At the r2SCAN meta-GGA level, Cd1 Te2 Zn1 (space group P4̄m2) ((001) in-plane biaxial strain of +2.4%) shows a lowest optical phonon at the zone centre (negative if imaginary) of 46.73 cm⁻¹. According to PET-MAD-S 1.6 (machine-learned potential), As3 Ga2 Sb1 (space group Imm2) has a lowest optical phonon at the zone centre (negative if imaginary) of 62.76 cm⁻¹. At the PET-MAD-S 1.6 (machine-learned potential) level, F3 In1 (space group Pm3̄m) shows a lowest optical phonon at the zone centre (negative if imaginary) of 119.1 cm⁻¹. At the DFT (PBE) level, antifluorite Li₂Te (space group Fm3̄m) (uniaxial [001] strain of +0.75%) shows a lowest optical phonon at the zone centre (negative if imaginary) of 244.7 cm⁻¹. According to DFT-LDA, Al1 Ga1 In2 O6 (space group P6̄m2) has a lowest optical phonon at the zone centre (negative if imaginary) of 90.90 cm⁻¹. At the PET-OMat-S+D3(BJ) (machine-learned potential) level, Ga1 In1 S2 (space group P6̄m2) shows a lowest optical phonon at the zone centre (negative if imaginary) of 21.56 cm⁻¹. At the PET-OMat-S (machine-learned potential) level, Al4PAs2Sb (space group Pmm2) (on the lattice of Ga4PAs2Sb) shows a lowest optical phonon at the zone centre (negative if imaginary) of 69.65 cm⁻¹. In experiments on BaMgC2O6 (R-3m), the refractive index is 1.694 (at 589 nm, in the basal plane, 298 K, immersion). At the DFT (PBE) level, BaMgC2O6 (space group R-3m) shows a lowest optical phonon at the zone centre (negative if imaginary) of -91.11 cm⁻¹, a mean electronic relative permittivity of 2.778, a long-wavelength refractive index (mean over directions) of 1.667 and a birefringence (extraordinary less ordinary index) of -0.196. According to PET-OMAD-S+D3(BJ) (machine-learned potential), Mo1 Si6 W2 (space group C222) (biaxially strained by +1% in the (001) plane, cell otherwise fixed) has a lowest optical phonon at the zone centre (negative if imaginary) of 148.2 cm⁻¹. According to PET-OMat-S (machine-learned potential), Mg3Sb2 (space group P-3m1) (-0.8% uniaxial strain along [0001]) has a lowest optical phonon at the zone centre (negative if imaginary) of 73.16 cm⁻¹. At the SevenNet-l3i5 (machine-learned potential) level, KFeHf2O6 (space group Amm2) shows a lowest optical phonon at the zone centre (negative if imaginary) of 32.52 cm⁻¹. At the DFT (PBEsol) level, Ge1 Si1 Sn2 (space group Pmm2) shows a lowest optical phonon at the zone centre (negative if imaginary) of 48.98 cm⁻¹.